Calculated properties

## orthorhombic ordered CaBr₀.₅Cl₁.₅ (I2₁2₁2₁)
r2SCAN+rVV10 results
V/N: 26.2 Å^3/atom

## orthorhombic Rb₂MnSe₂ (Ibam)
r2SCAN results
V/N: 33.0 Å^3/atom
experiment: volume = 33.13 Å³/atom (diffraction)

## A15 Nb₃Au
r2SCAN results
V/N: 17.8 Å^3/atom
experiment: volume = 17.73 Å³/atom (diffraction)

## rhombohedral La₂ScAlO₆ (R32)
r2SCAN results
V/N: 12.1 Å^3/atom

## trigonal ordered Cs₀.₅Na₀.₅H (P3₁21)
r2SCAN results
V/N: 25.8 Å^3/atom

## hexagonal ScWOs₂B₂ (P6̄2m)
r2SCAN results
V/N: 12.1 Å^3/atom

## tetragonal anhydrous calcium sulfate (I4₁/amd)
PBE results
V/N: 12.9 Å^3/atom
experiment: CaSO4 (Cmcm): volume = 12.73 Å³/atom (diffraction)

## Pb3Be3(TeO6)(PO4)2 (P321)
r2SCAN+rVV10 results
V/N: 11.7 Å^3/atom

## KBe4As3 (R-3m), no spin
r2SCAN results
V/N: 17.3 Å^3/atom

## cubic FeRh₃C (Pm3̄m)
r2SCAN results
V/N: 12.8 Å^3/atom

## hexagonal Li₃Ag₂Sb (P6̄2m)
r2SCAN results
V/N: 17.8 Å^3/atom

## tetragonal TlAg₂VO₄ (I4̄2m)
r2SCAN results
V/N: 15.6 Å^3/atom

## rhombohedral Li₃MoCl₆ (R3m)
r2SCAN+D4 results
V/N: 21.3 Å^3/atom

## cubic Hg₃Se₂Br₂ (I2₁3)
r2SCAN+rVV10 results
V/N: 29.1 Å^3/atom
experiment: Hg3Se2Br2 (C2/m): volume = 28.79 Å³/atom (diffraction)

## hexagonal sodium yttrium oxide (P6₃/mmc)
PBE results
V/N: 14.4 Å^3/atom
experiment: NaYO2 (C2/c): volume = 13.62 Å³/atom (diffraction)

## trigonal Sm₂AgIn₃ (P3m1)
r2SCAN results
V/N: 25.7 Å^3/atom